Simulation summary

When tetragonal MnFeCo3Ni3 [P4mm] is calculated with PBEsol, the density of states within about 0.2 eV of the Fermi energy is 1.212 states/eV per atom, the spin polarization near the Fermi level is -2.70 % and the largest local magnetic moment (spin contribution) is 2.641 Bohr magnetons. When Cu3PSe4 [Pmn21] is calculated with mBJ, the theoretical bandgap is 0.61 eV. Measurements on Cu3PSe4 (Pmn21) find a band gap of 1.35 eV (optical band gap). We ran PET-MAD-S 1.6 (machine-learned potential) on monoclinic LaAsTe3 [P21/m] and found that its cell volume per atom is 31.1 Å3/atom. When hexagonal CoAg3 [P-6m2] (+1% biaxial strain in the (0001) plane) is calculated with RPBE, the net magnetic moment μ is 0.46 μ_B/atom. We ran PET-OMAD-S (machine-learned potential) on trigonal In3GaN3As [P3m1] (remark: without LO-TO splitting) and found that its highest phonon wavenumber at q = 0 (without LO–TO splitting) is 553 cm⁻¹. We ran PET-OMat-S (machine-learned potential) on TaNbCl8 [P422] and found that its formation enthalpy is -1.46 eV/atom. We ran HSE06@PBE on orthorhombic As2O5 (diarsenic pentoxide) [Fdd2] and found that its theoretical minimum direct band gap is 4.046 eV. We ran HSE06@PBE on monoclinic CdAl2Se2Te2 [C2] (+3% biaxial strain in the (001) plane, other dimensions held) and found that its theoretical minimum direct band gap is 2.231 eV. When monoclinic ordered Ga0.75Al0.25N [Pm] is calculated with PBEsol, the shortest center-to-vertex distance in the Ga coordination polyhedron is 1.936 Å and the d_max from Ga to its first coordination shell is 1.962 Å. When w-indium(III) nitride is calculated with PBE, the cell volume per atom is 16.3 Å3/atom. When it is measured, the volume is 15.39 Å³/atom (diffraction). We ran HSE06@PBE on rhombohedral ordered Ge1.5Si1.5N4 [R3] (+1.2% biaxial strain in the (10-10) plane) and found that its theoretical bandgap is 4.04 eV. When anatase-type ZrO2 [I41/amd] is calculated with HSE06@PBE, the theoretical bandgap is 5.89 eV. As measured, ZrO2 (phase not stated) has a band gap of 5.8 eV.